Experiment gives AgInS2 (I-42d) a volume of 24.16 Å³/atom (diffraction). PBEsol gives chalcopyrite silver indium sulfide in No. 122 a volume of 23.9 Å³/atom.

EAM (force field) gives intermetallic WPt4Al3 in No. 123 (remark: doubtful: it relaxed to a cell whose proportions differ from the given one's by over 8%) a volume of 15.4 Å³/atom.

r2SCAN gives InAl2BN4 in P-42m (+1% biaxial strain in the (001) plane) a volume of 10.4 Å³/atom.

As measured, LaCrO3 (R-3c) has a volume of 11.79 Å³/atom (diffraction). HSE06 gives rhombohedral lanthanum chromite (remark: not the ground state) a volume of 11.7 Å³/atom.

r2SCAN+rVV10 gives InBN2 in No. 115 (-1.5% (110) biaxial strain) a volume of 9.8 Å³/atom.

MACE-MPA-0+D3(BJ) (machine-learned potential) predicts that Sc3InO4Cl2Br2 in No. 42 has a volume of 19.6 Å³/atom.

PET-OMat-S+D3(BJ) (machine-learned potential) predicts that MgGeN2 (magnesium germanium nitride) in No. 166 (-3% (10-10) biaxial strain) has a volume of 9.0 Å³/atom.

PBEsol gives BaPdGeSi2 in No. 107 a volume of 19.9 Å³/atom.

PBEsol predicts that InGa3Sb3As in No. 25 ([100] axis strained uniaxially by +0.75%) has a volume of 28.5 Å³/atom.

r2SCAN gives CuGaC4N4 in No. 215 a volume of 19.6 Å³/atom.

LDA predicts that LiAgB2S4 in No. 82 has a volume of 14.7 Å³/atom.

HSE06 predicts that Si3P4 in No. 176 has a volume of 21.4 Å³/atom.

In the lab, ZrPtGe (Pnma) at ambient pressure shows a volume of 16.91 Å³/atom (295 K, diffraction). r2SCAN gives ZrPtGe in F-43m (at 3 GPa) a volume of 19.2 Å³/atom.

r2SCAN+D3(BJ) predicts that YCuSTe in No. 166 has a volume of 23.2 Å³/atom.

MACE-MPA-0 (machine-learned potential) gives LuScCu2O2S2 in No. 99 a volume of 13.9 Å³/atom.

In experiments on HfO2 (P21/c) at ambient pressure, the volume is 11.53 Å³/atom (diffraction). r2SCAN gives HfO2 in Pca21 (at 5 GPa) a volume of 10.8 Å³/atom.